Computed values

Compound  Symmetry  Case  experimental value  Theory  Remark  Volume [Å³/atom]
HgGaCl₄  P1̄  -  -  PET-MAD-S 1.6+D3(BJ) (machine-learned potential)  -  26.9
orthorhombic CuGeO₃  -  -  volume 11.98 Å³/atom (diffraction)  r2SCAN+rVV10  not the ground state  11.6
YZn₃Sb₃  P6₃/mmc  -  -  r2SCAN  -  26.2
Hf₂SiN  P6₃/mmc  -  -  LDA  -  14.2
AlB₅N₆  P3m1  -  -  PET-OMat-S (machine-learned potential)  -  6.7
Sn₂CuIn  P4/mmm  -  -  HSE03  -  23.2
Pt₂SeS  Fmmm  -1.5% uniaxial strain along [100]  -  PBEsol  -  19.6
In₂GaAlAs₄  Pmm2  -  -  r2SCAN  -  25.5
ZnGaAlSeTe₃  P1  -  -  optB88-vdW  -  29.9
Rb₂CaThO₄  P2/m  -  -  PET-OMat-S (machine-learned potential)  -  18.9
ReMoS₃Te  P3m1  at 1.5 GPa  -  vdW-DF3-opt1  -  18.5
Sc₄InSiC₂  P6̄m2  -  -  PBEsol  -  17.0